First-principles data

With HSE06@PBE, we obtain for NaInI$_2$O$_6$ in Pc, No. 7 (ε$_{biax}$ = -0.75% in the (001) plane) a calculated band gap of 1.67 eV.

Calculations on Ge3Si3N8 in P-6 (+3% uniaxial strain along [0001], other dimensions held) with PBE0@PBE yield a calculated band gap of 5.06 eV.

With HSE06@PBE, we obtain for Ge2SnZrO6 in Fm-3m a calculated band gap of 3.01 eV.

With HSE06+D3(BJ), we obtain for ordered RbCl$_{0.5}$Br$_{0.5}$ in P4/mmm, No. 123 a calculated band gap of 5.29 eV.

Calculations on alpha-B in R-3m (-2.4% biaxial strain in the (10-10) plane, other dimensions held) with HSE yield a calculated band gap of 1.83 eV. Experimentally, unstrained B (phase not stated) has a band gap of 1.45 eV.

Calculations on Cd2SiO4 in I-42d with GGA-PBE yield a calculated band gap of 1.59 eV.

Calculations on MgSiAs$_2$ in I-42d, No. 122 (fixed MgSiP$_2$ cell) with GGA-PBEsol yield a calculated band gap of 0.71 eV. As measured, unstrained MgSiAs2 (I-42d) has a band gap of 1.83 eV.

With HSEsol, we obtain for 2H-CuInO$_2$ (-3% biaxial strain in (0001), no Poisson relaxation) a calculated band gap of 1.90 eV.

With PBE0@PBE, we obtain for ordered Hf$_{0.25}$Zr$_{0.75}$Se$_2$ in P-43m, No. 215 a calculated band gap of 2.24 eV.

Calculations on NbMoSe$_4$ in P-6m2, No. 187 (-3.6% biaxial strain in (0001), no Poisson relaxation) with DFT-LDA yield a calculated band gap of 0.00 eV.

Calculations on Sn3S2Se4 in C2/m with PBE+D3(BJ) yield a calculated band gap of 0.62 eV.

Calculations on ordered In$_{0.75}$Ga$_{0.25}$S in Pm, No. 6 (fixed In$_3$GaSe$_4$ cell) with HSE06@PBE yield a calculated band gap of 1.20 eV.

Calculations on SnZr2WS8 in P3m1 with r²SCAN yield a calculated band gap of 0.00 eV.

Calculations on TlMnF4 in P-43m with revPBE yield a calculated band gap of 0.00 eV.

With WC, we obtain for NaLaHf$_2$O$_6$ in P4/mmm, No. 123 a calculated band gap of 3.55 eV.

Calculations on PbSnAs$_2$ in P-6m2, No. 187 with DFT-LDA yield a calculated band gap of 0.00 eV.

Calculations on C49 TiSi$_2$ (-1.5% axial strain in the [010] direction) with GGA-PBEsol yield a calculated band gap of 0.00 eV. In experiments on unstrained TiSi2 (C49, Cmcm), the band gap is 0 eV (metallic, no gap).

Calculations on tetragonal rutile SnO$_2$ (+3% biaxial strain in (001), no Poisson relaxation) with HSE06@PBE yield a calculated band gap of 2.41 eV. Experimentally, unstrained SnO2 (rutile, P42/mnm) has a band gap of 3.8 eV (powder, UV-vis-NIR diffuse reflectance).

Calculations on cubic LaAlO3 in Pm-3m (+1% biaxial strain in the (001) plane) with HSE06@PBE yield a calculated band gap of 4.92 eV. Experimentally, unstrained LaAlO3 (amorphous) has a band gap of 5.6 eV.

Calculations on InAu$_2$Sb$_3$ in P3m1, No. 156 (at 1.5 gigapascals) with HSEsol yield a calculated band gap of 0.00 eV.

Calculations on HfRuNiSi$_2$ in I-4m2, No. 119 with DFT-LDA yield a calculated band gap of 0.00 eV.

With HSE, we obtain for Li$_8$SiGeO$_8$ in Amm2, No. 38 (-0.5% axial strain in the [010] direction) a calculated band gap of 6.35 eV.

Calculations on 4H-Ge (ε$_{biax}$ = -2% in the (0001) plane) with PW91 yield a calculated band gap of 0.00 eV.

Calculations on NaAlTe$_2$ in I4/mcm, No. 140 with GGA-PBE yield a calculated band gap of 1.22 eV.